Calculations on neutral cadmium on the tin site in rhombohedral CdO$_8$Sn$_2$Zn$_3$ [R$\bar{3}$m, #166] (28-atom cell) with DFT (r2SCAN) yield a calculated widest gap near the Fermi level of 0.588 eV and a calculated gap between filled and empty levels of 0.000 eV.

With DFT (r2SCAN), we obtain for the (100) face of tetragonal trititanium aluminide [I4/mmm, #139] (7.9 Å film) a density of states within about 0.2 eV of the Fermi level of 1.143 states/eV per atom.

Calculations on hexagonal AsCoNi [P$\bar{6}$2m, #189] with DFT (r2SCAN) yield a lattice constant a of 6.032 Å, a lattice constant c of 3.388 Å, a density of 8.986 g/cm³, a mean distance to the nearest neighbour of 2.300 Å and a shortest distance between two atoms of 2.260 Å.

With hybrid DFT (HSE06), we obtain for rhombohedral Cd$_4$Mg$_2$PTe$_7$Zn$_2$ [R3m, #160] (middle pair) (remark: doubtful: it includes the strain energy of another functional's geometry) an interaction energy of the pair (negative for attraction) of -0.124 eV.

With hybrid DFT (HSE06), we obtain for a germanium-for-aluminum substitution in orthorhombic AlAsIn$_3$Sb$_3$ [Pmm2, #25] (1 in 4) a calculated widest gap near the Fermi level of 0.205 eV and a calculated gap between filled and empty levels of 0.000 eV.

With DFT (r2SCAN), we obtain for neutral hydrogen in an interstitial position in tetragonal IrO$_4$Ru [I4$_1$md, #109] (24-atom cell) a density of states within about 0.4 eV of the Fermi level of 0.434 states/eV per atom.

With DFT (r2SCAN), we obtain for a neutral Al vacancy (site 1 of 2) in ScAl4N5 [I-4m2] (50-atom cell, from the pure elements) a defect formation energy of 9.19 eV.

Calculations on the (100) face of orthorhombic BeS$_2$Zn [Pmn2$_1$, #31] (10.8 Å film) with rev-vdW-DF2+U yield an ionization energy of 6.55 eV.

Calculations on an antimony-for-gallium substitution in β-gallium(II) sulfide (1 in 16) with r²SCAN+rVV10 yield a substitution energy of 2.83 eV.

Calculations on tetragonal AgCa$_2$CuF$_2$Te$_2$ [P$\bar{4}$m2, #115] with SOGGA yield a mean electron mass of 0.21 m_e.

With r²SCAN+SOC, we obtain for the (010) face of monoclinic CdCuGaS$_3$ [Cm, #8] (3.8 Å film) (remark: doubtful: it includes the strain energy of another functional's geometry) a surface energy of 0.37 J/m2.

With vdW-DF3-opt2, we obtain for the (11$\bar{2}$0) face of rhombohedral InSSc$_2$ [R3m, #160] (7.0 Å film) a surface energy of 1.25 J/m2.

With DFT (r2SCAN), we obtain for the (001) face of orthorhombic Ru$_6$SbTi$_5$ [Immm, #71] (13.0 Å film) a surface energy of 2.93 J/m2.

Calculations on the (001) surface of Ti5Ir6Zn [Immm] (6.2 Å film) with DFT (r2SCAN) yield a mean distance to the nearest neighbour of 2.616 Å, a distance between the film's outermost nuclei of 4.534 Å and a shortest distance between two atoms of 2.563 Å.

With r²SCAN+rVV10, we obtain for monoclinic Ba$_2$BiNbO$_6$ [C2/m, #12] a volume of 15.6 Å³/atom.

With DFT (r2SCAN), we obtain for the (110) surface of W2IrPt [P4/mmm] (3.9 Å film) a work function of 4.64 eV.

Calculations on a thin (100)-oriented layer of CuGaIrZn (about 10 Å thick) with DFT-PBEsol yield a work function of 4.58 eV.

Calculations on the (101) surface of Pd4Ni [I4/mmm] (8.1 Å film) with vdW-DF-cx yield a calculated band gap of 0.00 eV.

With vdW-DF2, we obtain for monoclinic Cd$_2$Cs$_2$Cu$_2$SSe$_3$ [Cm, #8] an energy of formation of -0.81 eV/atom.

With DFT (r2SCAN), we obtain for a neutral selenium-site vacancy (next to 1 Al and 1 Ga) in tetragonal AlGa$_3$In$_4$Se$_8$ [P$\bar{4}$2m, #111] (32-atom cell, from the pure elements) a defect formation energy of 2.57 eV.

Calculations on a neutral N interstitial in CaLa2CSn [P4/mmm] (30-atom cell, from the pure elements) with hybrid DFT (HSE06) (remark: doubtful: it includes the strain energy of another functional's geometry) yield a defect formation energy of -0.08 eV.

With MACE-MPA-0 (machine-learned potential), we obtain for Mg4Nb2O9 [P-3c1] an energy of formation of -2.85 eV/atom. Measurements on it find a formation enthalpy of -4424 kJ/mol, or -3.057 eV/atom (powder, DSC heat of reaction of MgO with Nb2O5).

Calculations on the I_S defect (site 6 of 6) in Mo3ReS6Te2 [P1] (1 in 12) with r²SCAN+D3(BJ) yield a density of states within about 0.4 eV of the Fermi level of 0.238 states/eV per atom.

With PBEsol+SOC, we obtain for Sc2Co3Ge [P63/mmc] a density of states within about 0.4 eV of the Fermi level of 1.084 states/eV per atom.